Calculated properties

RPBE run on rock salt calcium telluride finished: ΔE_f = -1.62 eV atom⁻¹; vs expt.: formation enthalpy = -272.1 kJ/mol
PBE+D3 run on CrB-type scandium monosilicide finished: ΔE_f = -0.92 eV atom⁻¹
BLYP run on iron trigallide (FeGa3) (P42/mnm, tetragonal) finished: ΔE_f = -0.16 eV atom⁻¹; vs expt.: formation enthalpy = -99.2 kJ/mol, or -0.257 eV/atom (powder, 298 K, direct synthesis calorimetry)
HSE06+D3 run on CsSbS2 (P21/c, monoclinic) finished: ΔE_f = -0.85 eV atom⁻¹